BN in #42, two-dimensional structure, 1-layer | HSE06@PBE | computed direct gap E_g,dir: 6.115 eV [measured: BN (hexagonal (h-BN), P63/mmc): smallest direct gap 6.45 eV (film, doped, 300 K, photocurrent excitation spectroscopy)]
GaAlN2 in R-3m, (11-20) surface, 7.3 Å film | PET-OMat-S (machine-learned potential) | specific surface energy: 2.3 J m-2
FeNbO4 in #65, +2% (001) epitaxial strain, {001} in tetragonal indexing | PBE (remark: not the ground state; doubtful) | density of electronic states g(E) within roughly 0.4 eV on either side of the Fermi level: 0.300 states/eV per atom | spin polarization ratio near the Fermi energy: -19.09 %
In2AlP2As in #8, (010) surface plane, 8.2 Å thick film | PBE0@PBE | ionization potential: 6.0 eV